Computed values

LuCoAl4 intermetallic in Cmcm, #63 | PBEsol | density of states within about 0.4 eV of the Fermi energy 0.380 states/eV per atom
Cu9AuSn2 intermetallic in P4/mmm, #123 | BLYP | density of states within about 0.4 eV of the Fermi energy 0.289 states/eV per atom
MnZnSnAgSe4 in C2, #5, up-up-down spin configuration | r2SCAN | density of states within about 0.4 eV of the Fermi energy 0.246 states/eV per atom | spin polarisation near the Fermi level -2.89 % | largest single-site spin moment (m_max) 4.224 Bohr magnetons | energy relative to the ferromagnetically initialized state 67.38 meV per Mn atom
YInIr2O7 (yttrium indium iridium oxide) in Imma, #74 | HSE06 | density of states within about 0.4 eV of the Fermi energy 0.143 states/eV per atom
Fe3In2Si4 (iron indium silicide) in Cmcm, #63 | r²SCAN+rVV10 | density of states within about 0.4 eV of the Fermi energy 0.376 states/eV per atom
V3C in Pnma | AM05 | density of states within about 0.4 eV of the Fermi energy 0.813 states/eV per atom
LaZr7Si8 (lanthanum zirconium silicide) in Cm, #8 | TM | density of states within about 0.4 eV of the Fermi energy 0.392 states/eV per atom
Fe4CoNi15 intermetallic in P4/mmm, #123, at a pressure of 6 GPa | PBEsol | density of states within about 0.4 eV of the Fermi energy 0.977 states/eV per atom | spin polarisation near the Fermi level -63.36 % | largest single-site spin moment (m_max) 2.836 Bohr magnetons
Al2W2O7 (aluminum tungsten oxide) in C2/m, #12 | TASK | density of states within about 0.4 eV of the Fermi energy 0.250 states/eV per atom
PbSnO3 (lead tin oxide) in Fd-3m, #227, at a pressure of 6 GPa | HSE06 | density of states within about 0.4 eV of the Fermi energy 0.341 states/eV per atom
PtRu5Al6 in Cmmm | PBEsol | density of states within about 0.4 eV of the Fermi energy 0.580 states/eV per atom
FeCSi in C2/m, #12, NSP calculation | TM | density of states within about 0.4 eV of the Fermi energy 0.571 states/eV per atom
Mn3Sn2 intermetallic in Pnma, #62, (001) in-plane biaxial strain of -2.25% | PBEsol | density of states within about 0.4 eV of the Fermi energy 0.974 states/eV per atom | spin polarisation near the Fermi level -0.04 % | largest single-site spin moment (m_max) 2.273 Bohr magnetons | strain energy per atom 12.97 meV atom⁻¹ | mean in-plane stress (negative in compression) -6.024 GPa; vs measured: unstrained Mn3Sn2 (Pnma): ordered moment 3 μB (powder, for Mn, neutron diffraction at low temperature)
Si7C5Ge2 in R3m | GFN1-xTB (tight binding) | density of states within about 0.4 eV of the Fermi energy 0.291 states/eV per atom
Nb3Mn5Co3Al intermetallic in P3m1, #156 | r2SCAN | density of states within about 0.4 eV of the Fermi energy 1.137 states/eV per atom | Voigt–Reuss–Hill shear modulus 92.43 GPa | isotropic Young's modulus in the Voigt–Reuss–Hill (VRH) scheme 247.1 GPa | C11 391.0 GPa | C12 185.5 GPa | C13 182.6 GPa
Mn3CrCoGe3 (manganese chromium cobalt germanide) in P6_322, #182 | PBEsol | density of states within about 0.4 eV of the Fermi energy 0.822 states/eV per atom | spin polarisation near the Fermi level -26.07 % | largest single-site spin moment (m_max) 2.909 Bohr magnetons
SrMnSn3 intermetallic in Pm-3m, #221, lattice parameters set to SrMnGa3 values | r2SCAN | density of states within about 0.4 eV of the Fermi energy 0.397 states/eV per atom | spin polarisation near the Fermi level 21.42 % | Voigt–Reuss–Hill shear modulus 42.79 GPa | isotropic Young's modulus in the Voigt–Reuss–Hill (VRH) scheme 116.0 GPa | C11 292.6 GPa | C12 55.29 GPa
Ag7AuCd2Sb (silver gold cadmium antimonide) in Cm, #8 | r2SCAN | density of states within about 0.4 eV of the Fermi energy 0.257 states/eV per atom
HfMo6P4 (hafnium molybdenum phosphide) in P-6m2, #187, at a pressure of 3 GPa | PBEsol | density of states within about 0.4 eV of the Fermi energy 0.654 states/eV per atom
SbAl4BAs6 in P3m1, #156 | AM05 | density of states within about 0.4 eV of the Fermi energy 0.331 states/eV per atom
Sc6CrIr5 intermetallic in Immm, #71, at a pressure of 1.5 GPa | PBEsol | density of states within about 0.4 eV of the Fermi energy 0.517 states/eV per atom | spin polarisation near the Fermi level -32.03 % | largest single-site spin moment (m_max) 2.881 Bohr magnetons
Cu3CdO4 (copper cadmium oxide) in R-3m, #166 | vdW-DF | density of states within about 0.4 eV of the Fermi energy 0.687 states/eV per atom
HfRhSn in Pnma | r²SCAN+rVV10 | density of states within about 0.4 eV of the Fermi energy 0.532 states/eV per atom
CrAl2 intermetallic in Pnma, #62, ferromagnetic configuration | PBEsol | density of states within about 0.4 eV of the Fermi energy 0.559 states/eV per atom | spin polarisation near the Fermi level -8.89 % | largest single-site spin moment (m_max) 1.535 Bohr magnetons